## Mg4SSe2Te (space group P-4m2), uniaxial strain ε = +0.8% along [110]
DFT (PBEsol) results
calculated band gap: 1.9 eV

## zinc blende CSi
PBE0-1/3 results
calculated band gap: 3.5 eV
observed: band gap = 2.2 eV (3C, 298 K)

## CsBiN (space group C2/m)
AM05 results
calculated band gap: 0.0 eV

## AlCd2Ga (space group C2/m)
DFT (PBEsol) results
calculated band gap: 0.0 eV

## I6K2LaRb (space group R3)
M05 results
calculated band gap: 5.7 eV

## Cd3Hg2Se3Te2 (space group Cm)
HSE06 hybrid DFT results
calculated band gap: 0.5 eV

## Nb2O6Pb (space group C2/m)
HSE06 hybrid DFT results
calculated band gap: 3.9 eV

## Ge2S2SeSn2Te (space group Pm)
rev-vdW-DF2 results
calculated band gap: 0.6 eV

## 2H-MoTe2 (space group P63/mmc)
HSE06 hybrid DFT results
calculated band gap: 1.2 eV
observed: band gap = 0.85 eV (ionic gate spectroscopy)

## pyrite-type GeN2
HSE06 hybrid DFT results
calculated band gap: 3.9 eV

## In2Au4AsBi (space group I4/mmm)
AM05 results
calculated band gap: 0.0 eV

## KS (space group P6_3/mmc)
HSE06 hybrid DFT results
calculated band gap: 2.7 eV

## GeSbTe3 (space group R3m), uniaxial strain ε = -0.8% along [1-100]
rVV10 results
calculated band gap: 0.0 eV

## Rh2Al3 (space group P-3m1), on the lattice of Pt2Al3
MVS results
calculated band gap: 0.0 eV

## CaGe3S4 (space group Pm), -1.2% (010) biaxial strain
GW (G0W0 from r²SCAN) results
calculated band gap: 1.0 eV

## chalcostibite-type CuSbSe2
vdW-DF2 results
calculated band gap: 0.6 eV
observed: optical gap = 1.05 eV

## AsC2GaMo4 (space group P-6m2), at the lattice parameters of V4GaC2As
SOGGA results
calculated band gap: 0.0 eV

## Sr2SnO2SeS (space group Cm)
HSE06 hybrid DFT results
calculated band gap: 3.1 eV

## InAlN2 (space group Pmn21)
vdW-DF3-opt1 results
calculated band gap: 1.1 eV
observed: Al0.5In0.5N (alloy, wurtzite, P63mc): optical gap = 2.56 eV (film, sputtered on sapphire, degenerate n-type 10^20-10^21 cm-3, Burstein-Moss shifted)

## CuRuZr4 (space group Cmmm)
HISS results
calculated band gap: 0.0 eV

## AuPd (space group P-3m1)
HSE06 hybrid DFT results
calculated band gap: 0.0 eV

## LaNi2Sn (space group R-3m)
HSE06 hybrid DFT results
calculated band gap: 0.0 eV

## Cd2Hg3SSeTe3 (space group Cm)
vdW-DF-cx results
calculated band gap: 0.0 eV

## ScAl5N6 (space group P3m1)
HSE06 hybrid DFT results
calculated band gap: 4.2 eV